Simulation summary

HSE06+D3 gives As2S2Se [R3m] (+1% isotropic strain within the (0001) plane) a volume of 21.3 Å^3/atom.
r²SCAN predicts that Hf5Te4 [I4/m] has a volume of 24.1 Å^3/atom.
vdW-DF2 gives TaCo4Al5 [P4/mmm] a volume of 13.1 Å^3/atom.
As measured, Ba3SrTa2O9 (P63/m) has a volume of 16.35 Å³/atom (diffraction). PBEsol gives 6H hexagonal perovskite Ba3SrTa2O9 a volume of 16.3 Å^3/atom.
When HfN (Fm-3m) is measured, the volume is 11.53 Å³/atom (diffraction). PBEsol gives rock-salt HfN a volume of 11.4 Å^3/atom.
r²SCAN gives SnSi4O9 [C2] a volume of 11.2 Å^3/atom.
Experimentally, CdTiO3 (R-3) at ambient pressure has a volume of 11.85 Å³/atom (diffraction). PBEsol predicts that ilmenite CdTiO3 [R-3] (at 6 GPa) has a volume of 11.4 Å^3/atom.
PBEsol predicts that HfVMo2N2 [Amm2] has a volume of 12.4 Å^3/atom.